{"compound": "lutetium tantalum oxide LuTaO₄", "space_group": "P-4m2", "system": "at 3 GPa", "measured": "LuTaO4 (P2/c) at ambient pressure: volume = 11.92 Å³/atom (diffraction)", "method": "PET-OMAD-S (machine-learned potential)", "cell volume per atom [Å3/atom]": 10.9}
{"compound": "Na-Au compound Na₄Au₃", "space_group": "Cmmm", "method": "MACE-MPA-0 (machine-learned potential)", "cell volume per atom [Å3/atom]": 22.2}
{"compound": "aluminum gallium oxide AlGaO₃", "space_group": "R3c", "system": "+3.6% biaxial strain in the (0001) plane", "method": "r2SCAN", "cell volume per atom [Å3/atom]": 9.5}
{"compound": "FePt2Ni", "space_group": "P4/mmm", "method": "PET-OMat-S (machine-learned potential)", "cell volume per atom [Å3/atom]": 13.7}